According to r²SCAN, Sr3Ca3HfO8 (space group C2/m) has a volume per atom of 16.0 Å^3/atom.
At the GGA-PBEsol level, ZrHfSbAs (space group P-6m2, no. 187) shows a volume per atom of 21.4 Å^3/atom.
At the GGA-PBEsol level, matlockite-type BaFI (space group P4/nmm) shows a volume per atom of 28.0 Å^3/atom. Experimentally, it has a volume of 28.74 Å³/atom (diffraction).
According to HSE12, In2RhIrFe2Hf2 (space group P-4m2, no. 115) has a volume per atom of 15.9 Å^3/atom.
According to r²SCAN, OsTeSe (space group P2/m, no. 10) has a volume per atom of 21.1 Å^3/atom.
At the MACE-MPA-0 (machine-learned potential) level, NbTbBa2O6 (space group I4/m, no. 87) shows a volume per atom of 15.7 Å^3/atom. When it is measured, the volume is 15.19 Å³/atom (diffraction).
At the GGA-PBEsol level, Fe4Mn (space group R-3m, no. 166) shows a volume per atom of 10.8 Å^3/atom.
At the HSE06 level, SnPb5SeS5 (space group Pm, no. 6) shows a volume per atom of 26.8 Å^3/atom.